Calculated properties

Formula; Space group; System; Functional; Remark; Result; measured
TaMoS2Se2; P-6m2; -; r2SCAN+D3(BJ); without LO-TO splitting; top zone-centre optical mode 400 cm-1; -
NbMo; Cmm2; -; r2SCAN; -; mean atomic volume 16.7 Å^3/atom; -
LiAsNF; R3m; -; r2SCAN+D3(BJ); -; direction-averaged hole mass m_h (harmonic mean) 1.462 m0; -
CdCu2O3; I-4m2; -; PET-OMat-S (machine-learned potential); without LO-TO splitting; top zone-centre optical mode 450 cm-1; -
MnSnO3 (manganese metastannate); R3c; -; PBEsol; -; max. atomic spin moment m_s 3.894 Bohr magnetons; -
Ir2Si; P63/mmc; P = 20 GPa; MS2; -; density of states within about 0.2 eV of the Fermi energy 0.431 states/eV per atom; -
Li2ClF; P4/mmm; +3% axial strain in the [100] direction; PBE; -; mean atomic volume 13.5 Å^3/atom; -
Ni2In-type dicobalt germanide; -; P = 5 GPa; PBEsol; -; mean atomic volume 10.9 Å^3/atom; -
Ga4Se3S; R3m; biaxial ε_∥ = +1.6%, (0001) plane; GW (G0W0 from PBE); -; theoretical direct band gap 1.389 eV; -
CuAl3; C2/m; +2.4% [100] uniaxial strain, lateral dimensions fixed; LDA; -; density of states within about 0.2 eV of the Fermi energy 0.357 states/eV per atom; -
In2AlN3; P3m1; under biaxial strain of +2% in the (0001) plane, other dimensions fixed; AM05; -; theoretical E_g 0.30 eV; -
NbVWS8; Cm; P = 1 GPa; r2SCAN+D3(BJ); -; "longest V bond length in the first coordination shell 2.398 Å; volumetric strain -4.155 %"; -
beta-silicon nitride; -; -; PBE; -; "lowest zone-center optical phonon frequency (negative if imaginary) 176.3 cm-1; mean clamped-ion dielectric constant 4.272"; electronic permittivity 4
AuGaF4; Cmmm; -; PET-MAD-S 1.6+D3(BJ) (machine-learned potential); -; E_f -2.00 eV atom⁻¹; -
LiCo6B4; P-6m2; constrained to the LiCo6P4 lattice; WC; doubtful: a control may not isolate what it is meant to, or may not be quite as described; magnetic moment 0.42 μB/atom; -
YGa5N6; P-3m1; -; PBEsol; doubtful; direction-averaged hole mass m_h (harmonic mean) 0.986 m0; -
NbSiC2; Pm; biaxial ε_∥ = +1.2%, (001) plane; PBEsol; -; mean atomic volume 12.0 Å^3/atom; -
MgZnO2; R-3m; biaxial ε_∥ = +2%, (0001) plane; RPBE; -; mean atomic volume 10.6 Å^3/atom; -
Al2PAs; R3m; -; PBEsol; -; static ε_r 11.0; -
4H diamond (carbon); -; -; SCC-DFTB (tight binding); -; θ_D^el 2318 K; C (diamond): Debye temperature 2230 K (calorimetric, from low-temperature T^3 law)
WMoO6; Cmcm; Cmcm order with 100% unlike pairs; PBEsol; doubtful: the gap is so narrow that the bands may be inverted; direction-averaged hole mass m_h (harmonic mean) 2.414 m0; -
Fe3CoB4; Pm; -2% axial strain in the [001] direction; PET-OMat-S (machine-learned potential); -; "E_strained − E_unstrained 2.747 meV/atom; longitudinal stress in uniaxial tension (+) or compression (−) -5.602 GPa"; -
cubic perovskite barium ruthenate; -; P = 2 GPa; r2SCAN; doubtful; magnetic moment 0.46 μB/atom; BaRuO3 (3C cubic perovskite, Pm-3m) at ambient pressure: saturation moment per atom 0.16 μB
AuBiO2; P3m1; -; PBE; -; electron band mass 0.54 m0; -
TiSi3C4; P3m1; -; PBE; -; direction-averaged hole mass m_h (harmonic mean) 0.815 m0; -
cotunnite-type magnesium hydride; -; -; LDA (VWN); -; theoretical direct band gap 3.068 eV; -
3R-molybdenum disulfide; -; +1.6% axial strain in the [11-20] direction; GW (G0W0 from PBE); -; theoretical E_g 1.11 eV; -
InAlPAs; Pmm2; -3% biaxial strain in the (001) plane; PBEsol; doubtful; "mean clamped-ion dielectric constant 10.54; n_∞ (orientational average) 3.247"; -
Mo4Se7S; -; sheet; HSE06@PBE; -; theoretical E_g 2.05 eV; -
Mg2GeO4 (magnesium orthogermanate); P-3m1; -; PBEsol; without LO-TO splitting; top zone-centre optical mode 776 cm-1; Mg2GeO4 (Fd-3m): highest zone-centre phonon 777 cm⁻¹ (powder, Raman)
PdNi; R-3m; started as CuPt type; PBE; -; mean atomic volume 13.3 Å^3/atom; -
body-centered cubic vanadium; -; -; MACE-MPA-0 (machine-learned potential); -; mean atomic volume 13.2 Å^3/atom; volume 13.83 Å³/atom (diffraction)